Calculations on Ra2SiO4 (C2/c) with r²SCAN yield a net spin moment of 0.0 μ_B/atom.
Calculations on orthorhombic MgScZrN$_{3}$ (Cmcm) with r²SCAN yield a cell volume per atom of 11 Å³ per atom.
With r²SCAN, we obtain for orthorhombic ordered LaBeGe$_{0.5}$Si$_{0.5}$ (Imm2) a crystal density of 5.32 g/cm3, an energy above the convex hull of competing phases of 47 meV/atom, an E$_{coh}$ of 4.61 eV atom⁻¹ and a DOS at E$_{F}$ of 0.44 per eV per atom.
With r²SCAN, we obtain for Nb11O13 (P4/mmm) a bulk modulus B$_{0}$ of 243 GPa.
Calculations on tetragonal FePt$_{2}$Cu (I4/mmm) with r²SCAN yield a net spin moment of 1.0 μ_B/atom.
Calculations on a (10-1) slab of monoclinic VPo$_{2}$ (C2/m) with r2SCAN+rVV10 (remark: perhaps lowered by a distortion) yield a surface energy per unit area of 0.5 J m⁻².
Calculations on CuInO (P3) with r²SCAN yield a crystal density of 7.98 g/cm3, an energy above the convex hull of competing phases of 69 meV/atom, an E$_{coh}$ of 4.02 eV atom⁻¹ and a DOS at E$_{F}$ of 0.16 per eV per atom.
With PBEsol, we obtain for the (100) surface of LiCa6Ni5N6 (P2/m) a surface energy per unit area of 1.5 J m⁻².
With r²SCAN, we obtain for orthorhombic Zn$_{3}$TiO$_{5}$ (Pmma) a crystal density of 5.43 g/cm3, an energy above the convex hull of competing phases of 36 meV/atom and an E$_{coh}$ of 4.76 eV atom⁻¹.
With PBEsol, we obtain for monoclinic ZrNiCu$_{2}$ (Cm) a net spin moment of 0.0 μ_B/atom.
Calculations on CaCd2P2 (P-3m1) with HSE06 yield a calculated E$_{gap}$ of 1.6 eV. In experiments on CaCd2P2 (P-3m1), the band gap is 1.58 eV (powder, photoluminescence).
Calculations on orthorhombic NiCoIr$_{2}$O$_{6}$ (Pmn2$_{1}$) with r2SCAN+U yield a crystal density of 9.74 g/cm3, an energy above the convex hull of competing phases of 54 meV/atom and a DOS at E$_{F}$ of 0.30 per eV per atom.
With r2SCANh, we obtain for B-type samaria a formation energy of -3.7 eV atom⁻¹. When Sm2O3 (C2/m) is measured, the formation enthalpy is -1815 kJ/mol (B-type (monoclinic), 298.15 K, combustion calorimetry).
With r2SCAN+rVV10, we obtain for Cu3VS3 (Cmm2) a crystal density of 4.55 g/cm3, an energy above the convex hull of competing phases of 112 meV/atom, an E$_{coh}$ of 4.35 eV atom⁻¹ and a DOS at E$_{F}$ of 0.15 per eV per atom.
Calculations on monoclinic NiSi$_{2}$Se$_{5}$F (Pc) with r2SCAN+rVV10 yield a crystal density of 4.16 g/cm3, an energy above the convex hull of competing phases of 74 meV/atom and an E$_{coh}$ of 4.01 eV atom⁻¹.
Calculations on Au2MoCO6 (P-1) with r2SCAN+rVV10 yield a cell volume per atom of 15 Å³ per atom.
Calculations on Fe21Ga7O40 (C2) with r2SCAN+U yield a crystal density of 5.23 g/cm3 and an energy above the convex hull of competing phases of 29 meV/atom.
With r²SCAN, we obtain for tetragonal CoSn$_{2}$ (cobalt distannide) (I4/mcm) a cell volume per atom of 18 Å³ per atom. Measurements on it find a volume of 18.42 Å³/atom (diffraction).
With r2SCAN+rVV10, we obtain for orthorhombic Rh$_{2}$SbTe$_{6}$ (Pca2$_{1}$) (treated as non-magnetic) a cell volume per atom of 27 Å³ per atom.
With r²SCAN, we obtain for Y2Ti2Si3 (Cmcm) a calculated E$_{gap}$ of 0.0 eV.
With r2SCAN+rVV10, we obtain for cubic LiAt (lithium astatide) (Fm-3m) a cell volume per atom of 29 Å³ per atom.
Calculations on HfFe3As4 (P-3m1) with r2SCAN+rVV10 yield a net spin moment of 0.0 μ_B/atom.
Calculations on cubic ScPd$_{2}$Ge (Fm-3m) with r²SCAN yield a cell volume per atom of 16 Å³ per atom.
With r2SCAN+rVV10, we obtain for Cu3Se2 (P-421m) a formation energy of -0.2 eV atom⁻¹. Measurements on it find a formation enthalpy of -96.8 kJ/mol (298.15 K, mean of direct synthesis calorimetry and electrochemical cell results).
Calculations on orthorhombic AuHfTiO$_{5}$ (Pbcn) with HSE06 yield a net spin moment of 0.0 μ_B/atom.
Calculations on triclinic InCrBr$_{7}$ (P-1) with r2SCAN+U+rVV10 yield a formation energy of -0.9 eV atom⁻¹.
Calculations on tetragonal AlPO$_{4}$ (aluminium phosphate) (I4$_{1}$) with r²SCAN yield a clamped-ion permittivity ε$_{∞}$ computed with the r2SCAN functional of 2.26. When AlPO4 (P3221) is measured, the electronic permittivity is 2.32 (in the basal plane, optical value quoted from Weber's handbook).
With r²SCAN, we obtain for a (101) slab of orthorhombic YPtSn (Pnma) a work function of 3.4 eV.
Calculations on Hf2W3Tc2Zn (P4/mmm) with r²SCAN yield a crystal density of 14.75 g/cm3, an energy above the convex hull of competing phases of 74 meV/atom, an E$_{coh}$ of 6.54 eV atom⁻¹ and a DOS at E$_{F}$ of 0.30 per eV per atom.
With PBEsol+DMFT at 600 K, paramagnetic, we obtain for monoclinic Sr$_{4}$CaTi$_{4}$VN$_{10}$ (P2$_{1}$/m) (double counting: following, bands: pbesol, kelvin: 600) a paramagnetic DMFT band gap of 0.0 eV, a DFT+DMFT mass enhancement factor of 1.39, a coefficient of the T-linear electronic heat capacity per formula unit in DMFT of 5.0 mJ/(mol K²), a maximum single-axis long-lived local moment of the paramagnetic phase from DMFT of 0.33 Bohr magnetons and a largest DMFT instantaneous local moment m$_{inst}$ along the spin quantisation axis of 1.64 Bohr magnetons.
Calculations on Ba2HfReN5 (P21/m) with r²SCAN yield a formation energy of -1.2 eV atom⁻¹.
With HSE06, we obtain for orthorhombic LiClO$_{4}$ (lithium perchlorate) (Pnma) a calculated E$_{gap}$ of 8.3 eV.